First-principles data

When rock-salt InN [Fm-3m] is calculated with HSE06, the ΔE_f is 0.28 eV per atom. Measurements on InN (P63mc) find a formation enthalpy of -4.8 kcal/mol (298 K). We ran mBJ on TlGaTe2 [Ama2] (on the lattice of CsGaTe2) and found that its theoretical band-gap energy is 1.57 eV. Measurements on unstrained TlGaTe2 (I4/mcm) find a band gap of 0.84 eV (thermal gap from electrical transport).